Hf$_{3}$Ge$_{3}$N$_{8}$ (P$\bar{6}$, #174)
functional: LDA
theoretical energy band gap: 1.56 eV

ordered Mg$_{0.5}$Zn$_{0.5}$O (P4/mmm, #123), uniaxially strained by +3% along [110]
functional: HSE06@PBE
theoretical energy band gap: 3.31 eV
lab value: Mg0.5Zn0.5O (alloy): band gap 4.5 eV (film, metastable solid solution)

CsCl-type GaRu
functional: rev-vdW-DF2
theoretical energy band gap: 0.00 eV

rhombohedral GeTe
functional: LDA
theoretical energy band gap: 0.36 eV
lab value: band gap 0.6 eV (distorted rock salt)

Ni3Al (Pm-3m), on the lattice of Ni3Sb
functional: PBE
theoretical energy band gap: 0.00 eV
lab value: unstrained Ni3Al (Cu3Au type, Pm-3m): band gap 0 eV (a metal, no gap)

AgRb$_{2}$SbCl$_{6}$ (Fm$\bar{3}$m, #225)
functional: HSEsol
theoretical energy band gap: 2.07 eV

ordered YSc$_{0.75}$In$_{0.25}$N$_{2}$ (P2/m, #10)
functional: HSEsol
theoretical energy band gap: 1.33 eV

alpha-cristobalite GeO$_{2}$ (P4$_{1}$2$_{1}$2, #92)
functional: GLLB-SC
theoretical energy band gap: 6.08 eV
lab value: GeO2 (rutile, P42/mnm): band gap 4.68 eV

Cr$_{4}$OSe$_{3}$Cl$_{4}$ (Pmm2, #25)
functional: HSEsol
theoretical energy band gap: 0.00 eV

ordered Hg$_{0.5}$Zn$_{0.5}$Te (P$\bar{4}$m2, #115)
functional: r2SCAN+rVV10
theoretical energy band gap: 0.34 eV

InS (indium sulfide), sheet
functional: HSE06
theoretical energy band gap: 2.82 eV

cubic perovskite TiBaO$_{3}$
functional: PBEsol
theoretical energy band gap: 1.73 eV
lab value: band gap 3.41 eV (thermal gap from high-temperature equilibrium conductivity (above 600 C), conductivity minimum vs PO2)

Pb2ZrTiO6 (Pmm2), +1% biaxial strain in the (001) plane
functional: r2SCAN
theoretical energy band gap: 2.71 eV

Ni$_{2}$Zn$_{3}$Si (nickel zinc silicide) (Fd$\bar{3}$m, #227)
functional: revPBE
theoretical energy band gap: 0.00 eV

SrMgSe$_{2}$ (strontium magnesium selenide) (R$\bar{3}$m, #166)
functional: HSE06@PBE
theoretical energy band gap: 3.20 eV

Sb$_{2}$S$_{3}$, sheet, uniaxial strain ε$_{xx}$ = -0.8%, x ∥ shortest lattice vector
functional: SCAN
theoretical energy band gap: 0.90 eV

TaWSe$_{4}$ (tantalum tungsten selenide) (C2/m, #12), biaxially strained by +1.5% in the (100) plane
functional: optB88-vdW
theoretical energy band gap: 0.00 eV

GaAl$_{2}$N$_{3}$ (gallium aluminum nitride) (P$\bar{3}$m1, #164)
functional: GW (G0W0@PBEsol)
theoretical energy band gap: 4.34 eV
lab value: GaAl2N3 (alloy, P63mc): band gap 4.87 eV (film, optical transmittance and reflectance)

ZrSi2-type HfGe$_{2}$, biaxially strained by -0.5% in the (001) plane
functional: r2SCAN
theoretical energy band gap: 0.00 eV
lab value: unstrained HfGe2 (Cmcm): band gap 0 eV (a metal, no gap)

HfSnS4, sheet
functional: r2SCAN
theoretical energy band gap: 0.72 eV

Ni3PtSi4 (Pm), +2.4% uniaxial strain along [001], other dimensions held
functional: r2SCAN
theoretical energy band gap: 0.00 eV

ZnSiN$_{2}$ (P3m1, #156), under biaxial strain of +3% in the (11$\bar{2}$0) plane, other dimensions fixed
functional: rVV10
theoretical energy band gap: 0.30 eV

GeSi5N8 (R-3m), -1.5% biaxial strain in the (0001) plane
functional: GFN1-xTB (tight binding)
theoretical energy band gap: 2.35 eV

VLaO$_{2}$S (P4/mmm, #123)
functional: RPBE
remark: not the ground state
theoretical energy band gap: 0.00 eV